Calculated properties

1. Pd8Te (#139): r²SCAN+rVV10 volume per atom 15.3 Å³ per atom
2. TlSnP (#186): r²SCAN+rVV10 volume per atom 26.9 Å³ per atom
3. TaMoSe4 (#187): rev-vdW-DF2 volume per atom 21.1 Å³ per atom
4. ScInTe3 (R3m): optB86b-vdW volume per atom 32.8 Å³ per atom
5. Sr3Bi5O12 (#230): r²SCAN volume per atom 17.2 Å³ per atom
6. DyRu2B (#180): r²SCAN volume per atom 15.3 Å³ per atom
7. PbZrO4 (#13): r²SCAN+rVV10 volume per atom 13.0 Å³ per atom
8. monoclinic hafnium oxide (#14): r²SCAN volume per atom 11.5 Å³ per atom [experiment: volume = 11.53 Å³/atom (diffraction)]